Computed values

Cl9In5 in R-3c, at 6 GPa
functional: PET-OMat-S (machine-learned potential)
V/N: 23.6 Å³ per atom
experiment: Cl9In5 (R-3c) at ambient pressure: volume = 28.01 Å³/atom (diffraction)

copper aluminum selenide (CuAlSe2) in Amm2
functional: DFT-LDA
density of states N(E) averaged over approximately EF ± 0.2 eV: 0.200 states/eV per atom
⟨vF⟩: 8.525 10⁵ m/s